## triclinic TlPS2Se2 (P1)
PBEsol results
remark: doubtful
⟨ε_∞⟩: 9.254
long-wavelength refractive index n_∞ averaged over polarisation directions: 3.042

## hexagonal MgPdGa (P-6m2)
HSE12 results
density of states within about 0.2 eV of the Fermi energy: 0.210 states/eV per atom
average electron speed at the Fermi level: 11.86 10⁵ m/s

## monoclinic CoAgTe4 (P2/m)
PBEsol results
θ_D^el: 203.5 K

## trigonal tellurium (Te) (P3_121), +1% uniaxial strain along [0001]
PBEsol+D3(BJ) results
remark: doubtful: it relaxed to a cell whose proportions differ from the given one's by over 8%; without LO-TO splitting
highest phonon wavenumber at q = 0 (without LO–TO splitting): 122 cm⁻¹
measured: unstrained Te (crystalline tellurium (helical chains), P3121): highest zone-centre phonon = 144 cm⁻¹ (Raman spectroscopy)

## YTiN (P4/nmm)
PBEsol results
elastic modulus C33: 255.9 GPa
elastic modulus C44: 92.06 GPa
ν_H: 0.242
polycrystalline P-wave velocity: 6.933 km s⁻¹
transverse sound velocity v_t of the polycrystalline aggregate: 4.046 km s⁻¹
θ_D^el: 533.8 K

## cubic Si4C3Ge (P-43m), +1.5% biaxial strain in the (001) plane
MS-PBEl results
volume per atom: 13 Å³/atom

## monoclinic Mg4GeSe3S2 (Cm)
PBEsol results
hole effective mass m_h* harmonically averaged over directions: 0.197 m_0
shear modulus (VRH average): 44.60 GPa
Hill-averaged Young's modulus: 110.0 GPa
maximum phonon frequency at Γ (simulation cell): 265.6 cm⁻¹
energy of mixing ΔE_mix (reference states: Mg4GeS5 and Mg4GeSe5, both in space group I4): 9.359 meV per atom
ν_H: 0.234

## CaB2O4 (Cccm)
PBEsol results
electron effective mass m*: 1.15 m_0

## trigonal CsTlZrF6 (P312)
r²SCAN results
volume per atom: 24 Å³/atom

## MgSnO3 (R32)
rigid-ion Morse (force field) results
lowest zone-center optical phonon frequency (negative if imaginary): 182.5 cm⁻¹

## tetragonal Cd2TeO (P-4m2)
LAK results
density of states within about 0.4 eV of the Fermi energy: 0.211 states/eV per atom

## cubic carbon (C) (Fd-3m), +3.38% shear strain between [001] and [110]
G0W0+BSE results
589 nm refractive index with excitonic contributions included: 2.458
measured: unstrained C (diamond, Fd-3m): refractive index = 2.417 (white light)